First-principles data

When ordered ZrSi0.5Ge0.5O4 (No. 82) is calculated with PBEsol, the volume is 10.1 Å³ per atom. We ran SCAN on Sc3InO6 (Pc) and found that its volume is 11.6 Å³ per atom. As measured, Ag2F (P-3m1) has a volume of 14.56 Å³/atom (diffraction). When anti-CdI2-type silver subfluoride is calculated with PET-MAD-S 1.6 (machine-learned potential), the volume is 14.8 Å³ per atom. We ran PET-MAD-S 1.6+D3(BJ) (machine-learned potential) on W3S4Se2 (No. 8) and found that its volume is 18.7 Å³ per atom. We ran PBE on NiPdGe2 (No. 31) and found that its volume is 15.5 Å³ per atom. When CdTh2 (No. 140) is calculated with SevenNet-0 (machine-learned potential), the volume is 30.2 Å³ per atom. When BiSbSeTe2 (No. 11) is calculated with MACE-MPA-0+D3(BJ) (machine-learned potential), the volume is 31.1 Å³ per atom. We ran rev-vdW-DF2 on WTiS4 (No. 8) and found that its volume is 18.3 Å³ per atom. We ran PBE on BaSrPb2S4O16 (Pm) and found that its volume is 14.1 Å³ per atom. We ran PBE on cesium hexafluoromanganate(IV) (No. 225) and found that its volume is 21.7 Å³ per atom. Measurements on NiK2As2 (Cmcm) find a volume of 26.32 Å³/atom (diffraction). When NiK2As2 (No. 63) is calculated with LDA, the volume is 24.2 Å³ per atom. In the lab, K2TiCl6 (Fm-3m) shows a volume of 26.08 Å³/atom (diffraction). We ran PBEsol on vacancy-ordered double perovskite K2TiCl6 (Fm-3m) and found that its volume is 25.6 Å³ per atom. Measurements on Ag (P63/mmc) find a volume of 18.04 Å³/atom (diffraction). We ran PET-OMat-S (machine-learned potential) on 4H-silver (No. 194) and found that its volume is 17.8 Å³ per atom. When Co3PtPd2O6 (No. 12) is calculated with PET-MAD-S 1.6 (machine-learned potential), the volume is 10.2 Å³ per atom. We ran PBEsol on GaAl2B3N6 (No. 8) and found that its volume is 8.3 Å³ per atom. When ZnTa2S4 (No. 164) is calculated with r²SCAN+rVV10, the volume is 17.3 Å³ per atom. When ordered PtSe1.5Te0.5 (No. 156) is calculated with LDA, the volume is 20.8 Å³ per atom. When CaMg2S3O12 (P63/m) is calculated with SevenNet-l3i5 (machine-learned potential), the volume is 13.0 Å³ per atom. When ordered Ba0.5Sr0.5TiO3 (No. 123) is calculated with PBE, the volume is 12.7 Å³ per atom. Experimentally, WO2 (P21/c) has a volume of 11.09 Å³/atom (diffraction). We ran PBE on rutile WO2 (P42/mnm) and found that its volume is 11.2 Å³ per atom. We ran MACE-MPA-0 (machine-learned potential) on ordered Mg0.5Cd0.5Ga2O4 (No. 160) and found that its volume is 11.3 Å³ per atom. Experiment gives Cs2O (R-3m) a volume of 33.10 Å³/atom (diffraction). When anti-CdCl2-type Cs2O (R-3m) is calculated with r2SCAN, the volume is 34.4 Å³ per atom. When Mg2Ca (P63/mmc) is measured, the volume is 28.74 Å³/atom (293 K, diffraction). We ran MEAM (force field) on Mg2Ca (No. 194) and found that its volume is 27.2 Å³ per atom. When Sc2AgNaTe4 (No. 123) is calculated with PBE, the volume is 26.9 Å³ per atom. We ran PET-MAD-S 1.6 (machine-learned potential) on PdAuSn6Bi2 (P2) and found that its volume is 26.1 Å³ per atom. When WNbCsO6 (No. 74) is calculated with PET-MAD-S 1.6+D3(BJ) (machine-learned potential), the volume is 15.5 Å³ per atom. Experimentally, VSi2 (P6422) has a volume of 12.82 Å³/atom (diffraction). When hexagonal vanadium disilicide is calculated with MACE-MPA-0 (machine-learned potential), the volume is 12.6 Å³ per atom. When Ni2V (Immm) is measured, the volume is 11.57 Å³/atom (diffraction). We ran MACE-MPA-0 (machine-learned potential) on Pt2Mo-type Ni2V and found that its volume is 11.6 Å³ per atom. Experiment gives Ta (Im-3m) a volume of 18.06 Å³/atom (diffraction). When Ta (Im-3m) is calculated with PBE, the volume is 18.3 Å³ per atom. We ran PBEsol on Sc3Y2N5 (No. 139) and found that its volume is 12.5 Å³ per atom. We ran PBEsol on ordered Ga0.5Al0.5P0.5Sb0.5 (No. 160) and found that its volume is 24.5 Å³ per atom. When GaBNAs (No. 187) is calculated with r²SCAN+rVV10, the volume is 16.1 Å³ per atom.